Calculated properties

| Formula | Space group | experimental value | Method | Volume [A^3/atom] |
|---|---|---|---|---|
| diiridium phosphide (Ir2P) | Fm-3m | volume = 14.19 Å³/atom (diffraction) | PBEsol | 14.2 |